[PBE] tetragonal CGe₃ (space group P-4m2) (remark: without LO-TO splitting): highest optical phonon frequency at Γ = 540 cm^-1
[PBE] monoclinic Fe₂MnNi (space group P2/m) (remark: not the ground state): average Mn-site bond length (12 nearest neighbors) = 2.487 Å
[HSEsol] Ca3In2As4 (space group Pnnm), -3% biaxial strain in the (010) plane: theoretical min. direct gap = 0.930 eV
[PBEsol] orthorhombic S₅Ta₂ (space group Cmmm), at a pressure of 3 GPa: density of states within about 0.2 eV of the Fermi energy = 0.528 states/eV per atom
[r2SCAN] trigonal Lu₂O₂S (space group P-3m1): theoretical min. direct gap = 3.613 eV [experiment: optical gap = 4.48 eV (at an unstated temperature, by diffuse reflectance, on a powder)]
[PET-OMat-S (machine-learned potential)] hexagonal GeIr₂Pd₂Si (space group P-6m2): elastic constant C11 = 200.6 GPa, elastic constant C12 = 352.4 GPa, elastic constant C13 = 128.2 GPa, elastic constant C33 = 320.3 GPa, elastic constant C44 = 60.04 GPa
[PBE] SeTeV, sheet (remark: doubtful): EA = 4.74 eV
[MS2] tetragonal Cu₃Ir₃V₂ (space group P-4m2): density of states within about 0.2 eV of the Fermi energy = 0.632 states/eV per atom, spin polarization P close to the Fermi level = 62.97 %, maximum site-projected spin moment = 1.243 Bohr magnetons